Simulation summary

Tl (P63/mmc) by r2SCAN → V/N 30.1 Å3/atom [measured: volume = 28.57 Å³/atom (297 K, diffraction)]
SiO2 (I-42d) by r2SCAN → V/N 14.9 Å3/atom [measured: SiO2 (P3221): volume = 12.56 Å³/atom (diffraction)]
Ba2PdO3 (Immm, no. 71) by r2SCAN → V/N 17.5 Å3/atom [measured: volume = 17.39 Å³/atom (diffraction)]
RbOCN (Ima2, no. 46) by r2SCAN → V/N 18.2 Å3/atom
GeNbTe6 (C2/m, no. 12) by r2SCAN → V/N 31.0 Å3/atom
MgCdZn2S4 (I-42m, no. 121) by r2SCAN → V/N 21.7 Å3/atom
RaCu2O2 (I41/amd, no. 141) by r2SCAN → V/N 17.5 Å3/atom
zircon GdVO4 by r2SCAN → V/N 13.8 Å3/atom [measured: volume = 13.86 Å³/atom (293 K, diffraction)]
LaRu2Ge2 (I4/mmm, no. 139) by r2SCAN → V/N 18.8 Å3/atom
Zr4N3 (C2/m, no. 12) by r2SCAN → V/N 13.9 Å3/atom
UFeAs2 (P4/nmm) by r2SCAN → V/N 18.8 Å3/atom
Ni3MnTe4 (P-3m1) by r2SCAN → V/N 20.2 Å3/atom
hcp Y (P63/mmc, no. 194) by r2SCAN → V/N 33.7 Å3/atom [measured: volume = 33.79 Å³/atom (diffraction)]
CaPbF4 (P4/mmm, no. 123) by r2SCAN → V/N 15.3 Å3/atom
Y5Tl2Al2 (Cmce, no. 64) by r2SCAN → V/N 27.6 Å3/atom
Sc3FeC4 (Immm, no. 71) by r2SCAN → V/N 11.2 Å3/atom [measured: volume = 11.16 Å³/atom (293 K, diffraction)]
SrAl2S4 (Cccm) by r2SCAN+rVV10 → V/N 23.2 Å3/atom
La2O2Te (I4/mmm, no. 139) by r2SCAN → V/N 22.5 Å3/atom [measured: volume = 22.26 Å³/atom (diffraction)]
TcFeAl (I4mm, no. 107) by r2SCAN → V/N 13.1 Å3/atom
Mn2FeAl3 (P4/mmm, no. 123), spin polarization neglected by r2SCAN → V/N 11.9 Å3/atom
ZnIn2SnO6 (R3, no. 146) by r2SCAN → V/N 12.1 Å3/atom
Np2Ru3Si (R-3m, no. 166) by r2SCAN → V/N 17.0 Å3/atom
Ta3Al2C (P4132) by r2SCAN → V/N 14.7 Å3/atom
Zn8TeSe7 (F-43m, no. 216) by r2SCAN → V/N 23.4 Å3/atom